Calculated properties

Within DFT-r2SCAN, Cu₂Se₄Si [I-42m, no. 121] is found to have a unit-cell edge length a of 5.440 Å and a c lattice constant of 10.45 Å.
Within r²SCAN+D4, Bi₃InTe₄ [I4/mmm, no. 139] is found to have a heat of formation of -0.17 eV per atom.
Within DFT-PBEsol, a (001) film of Hf2Zn3 (about 8 Å thick) is found to have a WF of 4.38 eV.
The (010) surface of LaNbO4 [P2/c] (17.0 Å film) was studied in DFT-HSE06, where its γ_surf equals 1.01 J m⁻².
FeSc₂Si₂ [C2/m, no. 12] was studied in DFT-PBEsol, where its density of states within about 0.4 eV of the Fermi energy equals 0.676 states/eV per atom.
Within r²SCAN+rVV10, an AlTi₂W(110) slab [P4/mmm, no. 123] (slab thickness = 9.1 Å) is found to have a γ_surf of 2.64 J m⁻².
Within DFT-r2SCAN, Si_Sn in ordered Sn₀.₂₅Ge₀.₇₅ [R-3m, no. 166] (substituted fraction x = 1/8) is found to have a unit-cell edge length a of 4.154 Å, a c lattice constant of 40.69 Å, an average of the 4 shortest interatomic distances from the doping site of 2.488 Å and a lattice volume change on a per-atom basis of -1.949 %.
Within DFT-r2SCAN, Na_Ti in AgTi₂ [I4/mmm, no. 139] (substituted fraction x = 1/18) is found to have a density of states within about 0.4 eV of the Fermi energy of 0.693 states/eV per atom.
Within DFT-r2SCAN, Sn_Nb in AgCs₂NbSe₄ [Fddd, no. 70] (substituted fraction x = 1/4) is found to have a net spin magnetic moment per cell of 1 Bohr magnetons and a largest atomic spin magnetic moment of 0.099 Bohr magnetons.
Experimentally, undoped TeO2 (P41212) has a band gap of 3.58 eV (powder, 295 K, diffuse reflectance). Within DFT-r2SCAN, Ni_Te in tellurium dioxide (TeO₂) [P2₁2₁2₁, no. 19] (25% Ni doping) is found to have a calculated widest DOS gap near the Fermi level E_F of 0.775 eV and a calculated energy of the lowest unoccupied state relative to the highest occupied state of 0.775 eV.
Experiment gives undoped RbAuCl4 (layered ABX4 type, monoclinic, C2/c) an optical gap of 2.37 eV (powder absorption spectroscopy). Pt_Au in rubidium tetrachloroaurate (RbAuCl₄) [C2/c, no. 15] (substituted fraction x = 1/6) was studied in DFT-HSE06, where its calculated widest DOS gap near the Fermi level E_F equals 1.488 eV, its calculated energy of the lowest unoccupied state relative to the highest occupied state equals 1.488 eV, its net spin magnetic moment per cell equals 1 Bohr magnetons and its largest atomic spin magnetic moment equals 0.548 Bohr magnetons.
Ti10ON [P-1] was studied in OFR2 (remark: doubtful: it includes the strain energy of another functional's geometry), where its enthalpy of mixing ΔH_mix from the C2/c end members Ti₅O and Ti₅N equals -2.658 meV/atom.
Within DFT-HSE06, v_Ti× (8-fold site) in Ga₃Nb₃Sb₃Ti₇ [P-62m, no. 189] (32 atoms per supercell, pure elements as reference) (remark: doubtful: it includes the strain energy of another functional's geometry) is found to have an E_f of 1.92 eV.
Within DFT-r2SCAN, an Ag₂BeSnTe₄(100) slab [I-42m, no. 121] (slab thickness = 6.1 Å) is found to have an average distance from each atom to its closest neighbor of 2.616 Å, a film thickness (nucleus to nucleus) of 5.967 Å and a shortest interatomic contact of 2.525 Å.
Within DFT-r2SCAN, a CuRuZn₂(11-20) slab [R-3m, no. 166] (slab thickness = 13.4 Å) is found to have a density of states within about 0.2 eV of the Fermi energy of 0.542 states/eV per atom.
Within DFT-r2SCAN, Bᵢ× in Al₁₁Co [P-3m1, no. 164] (supercell size: 48 atoms) is found to have a density of states within about 0.4 eV of the Fermi energy of 0.409 states/eV per atom, a spin polarisation near the Fermi level of -12.94 % and a largest atomic spin magnetic moment of 1.157 Bohr magnetons.